- ordered Ta0.5Nb0.5As0.5P0.5 (space group Imm2, orthorhombic), -0.5% biaxial strain parallel to (100): DFT (PBEsol) (remark: doubtful: the k-mesh, or the interpolation on it, may be too coarse) average DOS within approximately ±0.2 eV of the Fermi level 0.143 states/eV per atom
- YNi2B2C (space group I4/mmm, tetragonal): DFT (PBE) average DOS within approximately ±0.2 eV of the Fermi level 0.477 states/eV per atom, direction-averaged ω_p 4.532 eV, ω_p (basal plane) 4.741 eV, Drude plasma frequency for light polarized along c 4.081 eV, ρ × λ (directional average) 10.12 10⁻¹⁶ Ω m², product of resistivity and electron mean free path in the ab plane 9.273 10⁻¹⁶ Ω m² [observed: plasma energy 4.25 eV (by reflectance and electron energy loss)]
- TaReSe4 (space group P-6m2): r2SCAN meta-GGA average DOS within approximately ±0.2 eV of the Fermi level 0.718 states/eV per atom
- AgCu3InBi (space group P-6m2, hexagonal): DFT (PBE) average DOS within approximately ±0.2 eV of the Fermi level 0.336 states/eV per atom